First-principles data

crystal; space group; case; method; remark; result; experimental value
monoclinic CSi3; Pm, No. 6; neutral interstitial O, 24-atom cell, C-rich; SevenNet-l3i5 (machine-learned potential); -; E_form -3.07 eV; -
rhombohedral Hf2Ti2NbN5; R3m, No. 160; Zr incorporated on the Hf sublattice (site 1 of 2), 25% Zr; r2SCAN meta-GGA; -; "unit-cell edge length a 3.119 angstrom; c 37.98 angstrom; average distance from the dopant site to its 6 nearest neighbors 2.257 angstrom; per-atom volume change ΔV/V_0 0.308 %"; -
rhombohedral SrAl2B2O7; R32, No. 155; neutral O vacancy (2-fold site), 36-atom cell, from the pure elements; revTPSS; doubtful: it includes the strain energy of another functional's geometry; E_form 5.44 eV; -
trigonal WCoAl(0001) slab; P3112, No. 151; 6.4 Å film; DFT-LDA; -; N(E) within ~0.2 eV of E_F 0.594 states/eV per atom; -
tetragonal Y2AuCuSb4; P-4m2, No. 115; neutral Au-on-Sb antisite defect (site 3 of 3), 32-atom cell; PW91; -; N(E) within ~0.4 eV of E_F 0.317 states/eV per atom; -
ferroelectric lithium metaniobate; R3c, No. 161; Sn incorporated on the Nb sublattice, 1 in 8; DFT (PBEsol); -; maximum spin magnetic moment on a single atom 0.112 μ_B; -
rhombohedral CdZnSe2(11-20) slab; R3m, No. 160; 8.3 Å film; DFT (PBEsol); -; calculated bandgap energy 1.58 eV; bulk CdZnSe2 (alloy, F-43m): band gap 2.1 eV (experimental value quoted from Adachi's 2009 compilation)
orthorhombic Hf2TiCN2(0 1 0) slab; Imm2, No. 44; 4.5 Å film; r2SCAN meta-GGA; doubtful: it includes the strain energy of another functional's geometry; surface formation energy 1.81 J m⁻²; -
Hf3Zr2S10; C2/m; sheet, 1 layer; HSE06@PBE; -; E_vac − E_CBM 4.75 eV; -
tetragonal Mn2CoCuSb2; P-4m2, No. 115; -; DFT (PBEsol); -; net magnetization 1.33 μB/atom; -
Ga2SeS; -; sheet; HSE06 hybrid DFT; -; calculated bandgap energy 3.19 eV; -
cubic K2TeCl6 (potassium hexachlorotellurate(IV)); Fm-3m, No. 225; -; DFT (PBEsol); -; calculated bandgap energy 2.49 eV; -
Ga2TeSe; R3m; sheet, 3 layers; HSE06 hybrid DFT; doubtful; E_vac − E_CBM 3.55 eV; -
rock-salt TaC; Fm-3m; (110) surface, 7.9 Å film; DFT (PBEsol); -; surface formation energy 3.70 J m⁻²; TaC (phase not stated): mean surface energy 1.29 J/m² (1373 K)
hexagonal HfZr3; P-6m2, No. 187; -; DFT (PBEsol); -; "unit-cell edge length a 3.180 angstrom; c 10.17 angstrom"; -
rhombohedral HfTaC2; R-3m, No. 166; neutral Hf vacancy, 28-atom cell; DFT (PBE); -; N(E) within ~0.4 eV of E_F 0.213 states/eV per atom; -